{"formula": "sodium chlorate", "sg": "P213, No. 198", "experiment": "shear modulus 13.56 GPa (cubic, 298 K, Hill average of single-crystal constants, resonance), Poisson's ratio 0.271 (cubic, 298 K, Hill average of single-crystal constants, ultrasonic pulse), C11 49 GPa (single crystal, diffuse X-ray scattering), C12 14.1 GPa (single crystal, 293 K, ultrasonic)", "xc": "SCAN", "isotropic shear modulus [GPa]": 17.4, "Young's modulus of a randomly oriented polycrystal [GPa]": 44.3, "isotropic Poisson's ratio": 0.275, "C11 [GPa]": 64.2, "C12 [GPa]": 17.0, "C13 [GPa]": 17.0}
{"formula": "Bi2Sr2O5", "sg": "Pnma, No. 62", "xc": "DFT (PBEsol)", "ΔHf [eV/atom]": -2.01}
{"formula": "CuCaP2O7", "sg": "P21/c, No. 14", "xc": "r²SCANh", "calculated minimum direct energy gap [eV]": 3.23}
{"formula": "cubic thallium manganese chloride", "xc": "PBE0", "volume per atom [A^3/atom]": 25.7}
{"formula": "rock-salt europium sulfide", "experiment": "saturation moment per atom 3.4 μB (extrapolated to 0 K)", "xc": "DFT (r2SCAN)", "magnetization M [μ_B/atom]": 3.50}
{"formula": "tantalum trichloride", "sg": "C2/m, No. 12", "xc": "HSEsol", "magnetization M [μ_B/atom]": 0.00}
{"formula": "scheelite-type strontium molybdate", "xc": "r²SCAN0", "calculated band-gap energy [eV]": 6.52}
{"formula": "tetragonal sodium thioantimonate", "sg": "P-421c, No. 114", "xc": "r²SCAN+D3", "remark": "the highest polar mode's", "zone-center transverse-optic mode frequency ωTO [cm-1]": 396}
{"formula": "Ca4Al6WO16", "sg": "I-43m", "xc": "vdW-DF3-opt2", "isotropic shear modulus [GPa]": 33.5, "Young's modulus of a randomly oriented polycrystal [GPa]": 88.8, "isotropic Poisson's ratio": 0.326, "C11 [GPa]": 108, "C12 [GPa]": 73.7, "C13 [GPa]": 73.7}
{"formula": "delafossite CrPdO2", "xc": "vdW-DF-cx", "C33 [GPa]": 539, "C44 [GPa]": 48.3, "C66 [GPa]": 57.9}
{"formula": "Ga3Nd3Ge2O10S3", "sg": "P-62c, No. 190", "experiment": "a = 10.016, c = 7.337 Å (hexagonal, single crystal)", "xc": "PBE0", "a-axis lattice constant [Å]": 10.069, "c-axis lattice parameter [Å]": 7.359}
{"formula": "α-ferric oxide", "sg": "R-3c, No. 167", "experiment": "C33 299.2 GPa (single crystal, 298 K, ultrasonic), C44 85.3 GPa (hematite, single crystal, natural crystal, slightly imperfect), C66 93.5 GPa (hematite, single crystal)", "xc": "r²SCAN+U", "C33 [GPa]": 318, "C44 [GPa]": 89.3, "C66 [GPa]": 95.2}
{"formula": "phosphorus pentaselenide", "sg": "P21/c, No. 14", "experiment": "volume 26.97 Å³/atom (295 K, diffraction)", "xc": "DFT (r2SCAN)", "volume per atom [A^3/atom]": 29.1}
{"formula": "tetragonal BiOCl", "sg": "P4/nmm", "case": "on the r2SCAN+rVV10 structure", "experiment": "smallest direct gap 3.5 eV (298 K, optical absorption)", "xc": "HISS", "calculated minimum direct energy gap [eV]": 4.70}
{"formula": "lithium copper vanadate", "sg": "Imma, No. 74", "experiment": "optical gap 2.15 eV (single crystal, along b, ellipsometry on cooling)", "xc": "BLYP", "remark": "it relaxed far from the starting structure", "calculated band-gap energy [eV]": 0.66}
{"formula": "B2 ruthenium aluminide", "sg": "Pm-3m, No. 221", "experiment": "formation enthalpy -124 kJ/mol (give or take 0.017, by direct synthesis calorimetry)", "xc": "r²SCAN-L", "ΔHf [eV/atom]": -0.67}